DFT results

According to DFT-PBE, Ga2Al3As5 (I-4m2) has an a of 4.063 angstrom, a lattice parameter c of 28.63 angstrom, a volumetric mass density of 4.181 g cm⁻³, a mean nearest-neighbour distance of 2.483 angstrom, a distance from gallium to the closest atom in its first coordination shell of 2.491 angstrom and a longest Ga–neighbour distance in the first coordination sphere of 2.491 angstrom.
According to DFT-PBEsol, Li3Ag3PAs (P3m1) (at 10 GPa) has an a of 4.214 angstrom, a lattice parameter c of 7.448 angstrom, a volumetric mass density of 6.527 g cm⁻³, a mean nearest-neighbour distance of 2.422 angstrom, a distance from lithium to the closest atom in its first coordination shell of 2.365 angstrom and a longest Li–neighbour distance in the first coordination sphere of 2.804 angstrom.
According to DFT-PBE, Ru6PdNiSi4 (Pm) has an a of 5.291 angstrom, a unit cell dimension b of 4.010 angstrom, a lattice parameter c of 7.445 angstrom, a volumetric mass density of 9.291 g cm⁻³, a mean nearest-neighbour distance of 2.440 angstrom and a β (conventional cell) of 90.28 deg.
At the DFT-PBEsol level, monoclinic ordered SnS1.25Se0.75 (Cm) (biaxially strained by -2% in the (001) plane) shows an a of 12.51 angstrom, a unit cell dimension b of 7.400 angstrom, a lattice parameter c of 7.371 angstrom, a volumetric mass density of 5.111 g cm⁻³, a mean nearest-neighbour distance of 2.597 angstrom and a distance from tin to the closest atom in its first coordination shell of 2.562 angstrom.
At the PBE+D3(BJ) level, monoclinic Ta2Hf3S2Se8 (Cm) (biaxially strained by -1% in the (010) plane) shows an a of 21.83 angstrom, a unit cell dimension b of 3.579 angstrom, a lattice parameter c of 8.631 angstrom, a volumetric mass density of 8.040 g cm⁻³, a mean nearest-neighbour distance of 2.575 angstrom and a distance from hafnium to the closest atom in its first coordination shell of 2.493 angstrom.
At the DFT-PBEsol level, PbPdCo2O4 (P2/m) (+0.75% uniaxial strain along [010]) shows an a of 4.862 angstrom, a unit cell dimension b of 2.936 angstrom, a lattice parameter c of 6.541 angstrom, a volumetric mass density of 9.082 g cm⁻³, a mean nearest-neighbour distance of 1.969 angstrom and a distance from oxygen to the closest atom in its first coordination shell of 1.846 angstrom.
According to DFT-PBEsol, trigonal AlGaCu2O4 (P-3m1) has an a of 2.912 angstrom, a lattice parameter c of 11.37 angstrom, a volumetric mass density of 5.726 g cm⁻³, a mean nearest-neighbour distance of 1.875 angstrom, a distance from oxygen to the closest atom in its first coordination shell of 1.848 angstrom and a longest O–neighbour distance in the first coordination sphere of 1.974 angstrom.
According to PBE+D3(BJ), tetragonal Sn5Zn3O8 (P4mm) has an a of 3.894 angstrom, a lattice parameter c of 17.90 angstrom, a volumetric mass density of 5.616 g cm⁻³ and a mean nearest-neighbour distance of 2.145 angstrom.
According to DFT (r2SCAN), orthorhombic ordered Cd0.5Zn0.5S (Ima2) (biaxially strained by -3% in the (100) plane) has an a of 8.203 angstrom, a unit cell dimension b of 7.764 angstrom, a lattice parameter c of 10.90 angstrom, a volumetric mass density of 4.630 g cm⁻³, a mean nearest-neighbour distance of 2.359 angstrom and a distance from sulfur to the closest atom in its first coordination shell of 2.288 angstrom.
According to DFT-PBEsol, wurtzite cadmium(II) telluride (biaxially strained by -1% in the (11-20) plane) has an a of 4.563 angstrom, a lattice parameter c of 7.445 angstrom, a volumetric mass density of 5.877 g cm⁻³, a mean nearest-neighbour distance of 2.799 angstrom, a distance from tellurium to the closest atom in its first coordination shell of 2.799 angstrom and a longest Te–neighbour distance in the first coordination sphere of 2.806 angstrom. When unstrained CdTe (wurtzite, P63mc) is measured, a = 4.58, c = 7.5 Å and the density is 5.9 g/cm³ (300 K).
At the DFT-PBEsol level, Co3Al2GeO8 (Imm2) (-2.25% uniaxial strain along [100]) shows an a of 5.440 angstrom, a unit cell dimension b of 5.813 angstrom, a lattice parameter c of 8.389 angstrom, a volumetric mass density of 5.401 g cm⁻³, a mean nearest-neighbour distance of 1.864 angstrom and a distance from germanium to the closest atom in its first coordination shell of 1.822 angstrom.
According to DFT-PBE, rhombohedral LiNaAs2F12 (R-3m) (at 4.5 GPa) has an a of 5.313 angstrom, a lattice parameter c of 27.15 angstrom, a volumetric mass density of 3.061 g cm⁻³, a mean nearest-neighbour distance of 1.793 angstrom, a distance from fluorine to the closest atom in its first coordination shell of 1.754 angstrom and a longest F–neighbour distance in the first coordination sphere of 1.757 angstrom.
At the PBE+U level, monoclinic Mn2Se3O8 (C2/c) shows an a of 13.19 angstrom, a unit cell dimension b of 5.523 angstrom, a lattice parameter c of 12.07 angstrom and a β (conventional cell) of 99.90 deg.
At the DFT-PBEsol level, ZnGeSi2N4 (I-4) (-1% uniaxial strain along [001]) shows an a of 4.707 angstrom, a lattice parameter c of 8.051 angstrom, a volumetric mass density of 4.658 g cm⁻³, a mean nearest-neighbour distance of 1.856 angstrom, a distance from germanium to the closest atom in its first coordination shell of 2.256 angstrom and a longest Ge–neighbour distance in the first coordination sphere of 2.256 angstrom.
According to DFT-PBEsol, orthorhombic AlGa2In2As5 (Imm2) (biaxially strained by +2.4% in the (001) plane) has an a of 4.221 angstrom, a unit cell dimension b of 4.226 angstrom, a lattice parameter c of 28.48 angstrom, a volumetric mass density of 5.037 g cm⁻³, a mean nearest-neighbour distance of 2.521 angstrom and a distance from arsenic to the closest atom in its first coordination shell of 2.489 angstrom.
According to DFT-PBEsol, MnCu (R-3m) (remark: doubtful) has an a of 2.442 angstrom, a lattice parameter c of 12.72 angstrom, a volumetric mass density of 8.986 g cm⁻³ and a mean nearest-neighbour distance of 2.442 angstrom.
At the DFT-PBEsol level, tetragonal Ru2CaSrO6 (I-42m) shows an a of 5.420 angstrom, a lattice parameter c of 7.877 angstrom, a volumetric mass density of 6.113 g cm⁻³, a mean nearest-neighbour distance of 2.067 angstrom, a distance from oxygen to the closest atom in its first coordination shell of 1.969 angstrom and a longest O–neighbour distance in the first coordination sphere of 1.973 angstrom.
At the PBE+U level, rhombohedral VCr3Tl2O8 (R-3m) shows an a of 6.341 angstrom and a lattice parameter c of 15.68 angstrom.
According to DFT-PBEsol, orthorhombic ordered Ge0.375Si0.625 (Amm2) (biaxially strained by +1% in the (100) plane) has an a of 3.885 angstrom, a unit cell dimension b of 7.875 angstrom, a lattice parameter c of 11.12 angstrom, a volumetric mass density of 3.496 g cm⁻³, a mean nearest-neighbour distance of 2.383 angstrom and a distance from germanium to the closest atom in its first coordination shell of 2.395 angstrom.
At the DFT-PBEsol level, SrCaZrMnO6 (Pmmm) shows an a of 4.007 angstrom, a unit cell dimension b of 5.508 angstrom, a lattice parameter c of 5.521 angstrom, a volumetric mass density of 5.041 g cm⁻³ and a mean nearest-neighbour distance of 2.079 angstrom.
According to DFT-PBE, tetrataenite (FeNi) (at 20 GPa) has an a of 2.437 angstrom, a lattice parameter c of 3.504 angstrom, a volumetric mass density of 9.136 g cm⁻³, a mean nearest-neighbour distance of 2.437 angstrom, a distance from iron to the closest atom in its first coordination shell of 2.437 angstrom and a longest Fe–neighbour distance in the first coordination sphere of 2.458 angstrom. Experimentally, FeNi (tetrataenite, P4/mmm) at ambient pressure has a density of 8.275 g/cm³ (calculated from cell). Experimentally, FeNi (tetrataenite, tetraauricupride type, P4/mmm) at ambient pressure has a = 2.533, c = 3.582 Å (primitive tetragonal cell, Z=1).
According to DFT-PBE, Ni3Pd (Cmmm) (at 4 GPa) has an a of 2.645 angstrom, a unit cell dimension b of 4.323 angstrom, a lattice parameter c of 8.457 angstrom, a volumetric mass density of 9.703 g cm⁻³, a mean nearest-neighbour distance of 2.431 angstrom and a distance from nickel to the closest atom in its first coordination shell of 2.396 angstrom.
According to DFT-PBEsol, Ge3SiO8 (R-3) (-1.2% biaxial strain in the (0001) plane) has an a of 6.445 angstrom, a lattice parameter c of 8.225 angstrom, a volumetric mass density of 6.297 g cm⁻³, a mean nearest-neighbour distance of 1.831 angstrom, a distance from germanium to the closest atom in its first coordination shell of 1.866 angstrom and a longest Ge–neighbour distance in the first coordination sphere of 1.947 angstrom.
According to DFT-PBEsol, edgarbaileyite (Hg6Si2O7) (biaxially strained by +2% in the (010) plane) has an a of 12.08 angstrom, a unit cell dimension b of 7.307 angstrom, a lattice parameter c of 6.147 angstrom, a volumetric mass density of 9.005 g cm⁻³, a mean nearest-neighbour distance of 1.869 angstrom and a distance from mercury to the closest atom in its first coordination shell of 2.198 angstrom. Experiment gives Hg6Si2O7 (C2/m) a = 11.725, b = 7.698, c = 5.967 Å (Guinier X-ray powder diffraction, on the paper's own axes). Experiment gives unstrained Hg6Si2O7 (edgarbaileyite, C2/m) a density of 9.11 g/cm³ (calculated from cell data, X-ray cell).
At the DFT-PBEsol level, orthorhombic elemental selenium (Pmma) (biaxially strained by +1.5% in the (010) plane) shows an a of 8.006 angstrom, a unit cell dimension b of 2.756 angstrom, a lattice parameter c of 4.099 angstrom, a volumetric mass density of 5.799 g cm⁻³, a mean nearest-neighbour distance of 2.645 angstrom and a distance from selenium to the closest atom in its first coordination shell of 2.645 angstrom. Experiment gives unstrained Se (metallic, P3121) a density of 4.79 g/cm³ (298 K).
At the DFT-PBE level, monoclinic copper diarsenate (C2) (biaxially strained by -2% in the (100) plane) (remark: not the ground state) shows an a of 7.585 angstrom, a unit cell dimension b of 8.181 angstrom, a lattice parameter c of 4.924 angstrom, a volumetric mass density of 4.544 g cm⁻³, a mean nearest-neighbour distance of 1.741 angstrom and a distance from arsenic to the closest atom in its first coordination shell of 1.679 angstrom. Measurements on unstrained Cu2As2O7 (monoclinic) find a density of 4.67 g/cm³.
At the DFT-PBE level, tetragonal MnCaF4 (I4/mcm) (biaxially strained by +1.2% in the (001) plane) shows an a of 5.525 angstrom, a lattice parameter c of 10.75 angstrom, a volumetric mass density of 3.462 g cm⁻³, a mean nearest-neighbour distance of 2.135 angstrom, a distance from manganese to the closest atom in its first coordination shell of 2.084 angstrom and a longest Mn–neighbour distance in the first coordination sphere of 2.084 angstrom.
At the DFT-PBEsol level, cubic NiCoRu2 (Fm-3m) (at 6 GPa) shows an a of 5.729 angstrom, a volumetric mass density of 11.30 g cm⁻³, a mean nearest-neighbour distance of 2.481 angstrom and a mean bond length between the Ru site and its 8 nearest neighbours of 2.481 angstrom.
At the DFT-PBE level, rhombohedral Cr3Pr4C6 (R-3m) shows an a of 5.522 angstrom and a lattice parameter c of 22.82 angstrom.
At the PBE+D3(BJ) level, monoclinic Cd2AsPTe6 (Cm) ([010] axis strained uniaxially by -1.5%) shows an a of 7.047 angstrom, a unit cell dimension b of 11.97 angstrom, a lattice parameter c of 7.537 angstrom, a volumetric mass density of 6.013 g cm⁻³, a mean nearest-neighbour distance of 2.592 angstrom and a distance from tellurium to the closest atom in its first coordination shell of 2.456 angstrom.
At the rev-vdW-DF2 level, hexagonal MoPtTe4 (P-6m2) (biaxially strained by +1% in the (0001) plane) shows an a of 3.685 angstrom, a lattice parameter c of 13.12 angstrom, a volumetric mass density of 8.626 g cm⁻³, a mean nearest-neighbour distance of 2.738 angstrom, a distance from platinum to the closest atom in its first coordination shell of 2.713 angstrom and a longest Pt–neighbour distance in the first coordination sphere of 2.713 angstrom.
According to DFT-PBEsol, rutile-type tungsten(IV) oxide (biaxially strained by +1.2% in the (001) plane) has an a of 5.026 angstrom, a lattice parameter c of 2.658 angstrom, a volumetric mass density of 10.68 g cm⁻³, a mean nearest-neighbour distance of 1.988 angstrom, a distance from oxygen to the closest atom in its first coordination shell of 1.988 angstrom and a longest O–neighbour distance in the first coordination sphere of 2.054 angstrom. Measurements on unstrained WO2 (monoclinic, P21/c) find a density of 10.82 g/cm³ (X-ray density).